Computed values

DFT-HSE06 predicts that a neutral silicon antisite on the germanium site in Zn2GeSiN4 [No. 121] (40-atom cell) has a mean outward shift of the defect site's first shell of neighbours of -0.100 Å and a largest shift of a host atom of 0.100 Å. DFT-PBEsol predicts that Mg3Sc3Pd2Au [No. 189] has an energy of formation of -0.59 eV/atom. DFT-HSE06 predicts that BaFe2Ga5 [C2/m] has a net moment of 0.69 μB/atom. DFT-r2SCAN predicts that L21 MnRu2Sb has a lattice constant a of 6.205 Å. In experiments on it, a = 6.2 Å (powder). DFT-HSE06 predicts that the (001) facet of TaPt2 [No. 139] (4.2 Å film) has a calculated band gap of 0.00 eV. DFT-r2SCAN gives a neutral Si vacancy (site 3 of 3) in NbSi7C8 [P-4m2] (64-atom cell) a mean outward shift of the defect site's first shell of neighbours of 0.162 Å and a largest shift of a host atom of 0.162 Å. DFT-r2SCAN predicts that strontium incorporated on the barium sublattice (4-fold site) in palmierite-type Ba3Nb2O8 (1 in 6) has a lattice constant a of 6.038 Å, a lattice constant c of 21.14 Å, a mean distance from the doped site to its 4 nearest neighbours of 2.572 Å and a change in volume per atom of -1.800 %. optB88-vdW gives bismuth incorporated on the silicon sublattice in CuInSiO4 [No. 74] (1 in 6) a net spin moment of the cell of 1 μB and a largest spin moment on one atom of 0.331 μB.